Within vdW-DF2, CaNi2AgZn2 (P-3m1) is found to have a mean atomic volume of 18 Å³ per atom.
Within DFT (PBEsol), V4Cu2CN (P-3m1) (remark: without LO-TO splitting) is found to have a highest optical phonon frequency at Γ of 744 cm-1.
Within r²SCAN+rVV10, La2PtCu3 (Pmm2) is found to have an electronic DOS in a window of about ±0.4 eV centered on the Fermi energy of 0.604 states/eV per atom.
EuZn3In (I4mm) was studied in SevenNet-l3i5 (machine-learned potential), where its mean atomic volume equals 22 Å³ per atom.
CaTlSbBr2Cl4 (C2) (-1.5% uniaxial strain along [001]) was studied in DFT (r2SCAN), where its lowest Γ-point phonon frequency excluding acoustic modes (imaginary reported as negative) equals 19.88 cm-1, its average high-frequency dielectric constant equals 3.551 and its mean long-wavelength refractive index equals 1.884.
Within DFT-LDA, AuInTe2 (P1) (remark: doubtful: it includes the strain energy of another functional's geometry) is found to have an E_form of -0.1 eV/atom.
Re2CoGa (F-43m) was studied in PBEsol+SOC, where its total magnetic moment per atom equals 0.4 Bohr magnetons per atom.
AlGaCO (Pmm2) was studied in hybrid DFT (HSE06), where its density ρ equals 4.457 g/cc, its mean nearest-neighbour (NN) spacing equals 1.917 Å, its average nearest-neighbor distance around Al (CN = 4) equals 1.933 Å and its average nearest-neighbor distance around Ga (CN = 4) equals 2.003 Å.
Within GFN1-xTB (tight binding), ordered Si0.5Sn0.5 (P63mc) (biaxial ε_∥ = -1%, (0001) plane) (remark: without LO-TO splitting) is found to have a highest optical phonon frequency at Γ of 366 cm-1.
Within revTPSS, In3GaP4 (R-3m) is found to have an electronic DOS in a window of about ±0.2 eV centered on the Fermi energy of 0.517 states/eV per atom.
VW2 (C2/m) was studied in hybrid DFT (HSE06), where its E_form equals -0.1 eV/atom.
MgGa2Ge (P4/mmm) was studied in DFT (r2SCAN) (remark: doubtful: it relaxed to a cell whose proportions differ from the given one's by over 8%), where its electronic DOS in a window of about ±0.2 eV centered on the Fermi energy equals 0.388 states/eV per atom, its ⟨v_F⟩ equals 10.44 10⁵ m/s, its G_Hill equals 12.37 GPa, its modulus of elasticity (Hill average) equals 34.74 GPa, its elastic tensor component C11 equals 98.70 GPa and its elastic tensor component C12 equals 47.49 GPa.
Within SevenNet-l3i5 (machine-learned potential), Ti3Pt2PdZn2Al (Amm2) (remark: without LO-TO splitting) is found to have a highest optical phonon frequency at Γ of 306 cm-1.
Within SevenNet-0 (machine-learned potential), BaSbO3 (R-3) is found to have a mean atomic volume of 16 Å³ per atom.
Within r²SCAN+D3(BJ)-ATM, CsLuS2O8 (P-3m1) is found to have a lowest Γ-point phonon frequency excluding acoustic modes (imaginary reported as negative) of -71.75 cm-1, an average high-frequency dielectric constant of 2.364, a mean long-wavelength refractive index of 1.538 and a n_e − n_o of -0.017.
Within DFT (r2SCAN), NH4I (Imm2) (on the lattice of NH4At) is found to have a mean nearest-neighbour (NN) spacing of 1.286 Å and a mean bond length between the I site and its 4 nearest neighbours of 2.738 Å.
Al3P2As (Imm2) (at a pressure of 3 GPa) was studied in rSCAN, where its theoretical electronic band gap equals 1.7 eV.
Within DFT (r2SCAN), SnGeSi4 (P3m1) (uniaxially strained by -1.6% along [0001]) is found to have an electronic DOS in a window of about ±0.4 eV centered on the Fermi energy of 0.060 states/eV per atom, a strain-induced change in total energy of 2.934 meV atom⁻¹ and a longitudinal stress in uniaxial tension (+) or compression (−) of -2.605 GPa.
Within MACE-MPA-0 (machine-learned potential), Hf3RuN4 (Cmmm) is found to have a compression modulus of 202 GPa.
Within DFT (r2SCAN), Sn4GeSeTe4 (R3m) is found to have a mean atomic volume of 31 Å³ per atom.
Within PET-OMat-S (machine-learned potential), Sc2In2YN5 (C2/m) is found to have a mean atomic volume of 13 Å³ per atom.
Within r²SCANh, Al2NP (P3m1) (at a pressure of 7.5 GPa) is found to have a theoretical electronic band gap of 0.5 eV.
TaPt (Pmma) (uniaxially strained by +1% along [001]) was studied in DFT (PBEsol), where its mean atomic volume equals 16 Å³ per atom.
ZrMo3C4 (I4/mmm) (in the unit cell of ZrTa3C4) was studied in DFT (PBEsol), where its theoretical electronic band gap equals 0.0 eV.
NbMoS4 (Amm2) was studied in r²SCAN+D3(BJ), where its density ρ equals 4.689 g/cc, its mean nearest-neighbour (NN) spacing equals 2.419 Å, its lattice constant a equals 3.268 Å, its lattice constant b equals 12.17 Å, its c-axis lattice parameter equals 5.646 Å and its mean bond length between the Nb site and its 6 nearest neighbours equals 2.451 Å.
Within AM05+SOC, Y2LaSi6 (P6/mmm) (in the unit cell of Ca2LaSi6) (remark: doubtful) is found to have an electronic DOS in a window of about ±0.2 eV centered on the Fermi energy of 0.564 states/eV per atom.
Within DFT (r2SCAN), TiTaSi2 (P2/m) (in the unit cell of TiTaAl2) is found to have an electronic DOS in a window of about ±0.2 eV centered on the Fermi energy of 0.745 states/eV per atom and a ⟨v_F⟩ of 4.439 10⁵ m/s.
Within DFT (PBEsol), Ta2Ti3Ge (R-3m) (in the unit cell of Ta2V3Ge) is found to have an electronic DOS in a window of about ±0.2 eV centered on the Fermi energy of 1.059 states/eV per atom, a Drude ħω_p (rms average over x, y and z) of 3.442 eV, an in-plane Drude plasma frequency of 3.470 eV, an unscreened plasma frequency along c of 3.387 eV, a ρ_0λ averaged over transport directions of 11.40 10⁻¹⁶ Ω m² and a bulk resistivity × MFP, basal plane of 10.82 10⁻¹⁶ Ω m².
Within DFT (PBEsol), w-BN (uniaxially strained by -3% along [11-20]) is found to have a lowest Γ-point phonon frequency excluding acoustic modes (imaginary reported as negative) of 467.9 cm-1, a mean phonon thermal conductivity κ_ph at a temperature of 300 K of 811.2 W m-1 K-1, a lattice thermal conductivity κ_⊥ (normal to c) at 300 K of 838.3 W m-1 K-1, a lattice thermal conductivity κ_L along c at 300 K of 757.0 W m-1 K-1 and an isotropic average of the lattice thermal conductivity tensor at 300 K in the absence of isotopic disorder of 1492 W m-1 K-1. Experimentally, unstrained BN (P63/mmc) has a thermal conductivity of 420 W/(m K) (in the basal plane, 295 K, time-domain thermoreflectance). Experimentally, unstrained BN (cubic, F-43m) has a thermal conductivity of 6 W/(cm K) (polycrystal). Experimentally, unstrained BN (hexagonal (α-BN), P63/mmc) has a thermal conductivity of 2.9 W/(m K) (along c).
Within DFT-LDA, 1T-HfS2 (P-3m1) (biaxially strained by +1.5% in the (0001) plane, cell otherwise fixed) is found to have a lowest Γ-point phonon frequency excluding acoustic modes (imaginary reported as negative) of 152.5 cm-1.
ZnHfN2 (R-3m) was studied in DFT (PBEsol), where its elastic tensor component C13 equals 105.5 GPa, its elastic tensor component C33 equals 330.4 GPa, its elastic tensor component C44 equals 22.32 GPa and its ν_VRH equals 0.378.
Within DFT (PBEsol), TaNb2Pd6Al3 (Cmmm) is found to have an electronic DOS in a window of about ±0.4 eV centered on the Fermi energy of 0.599 states/eV per atom, a largest normal-mode wavenumber at the simulation cell's Brillouin-zone center of 336.2 cm-1 and a formation energy referenced to the P4/mmm phases of NbPd2Al and TaPd2Al of -0.642 meV atom⁻¹.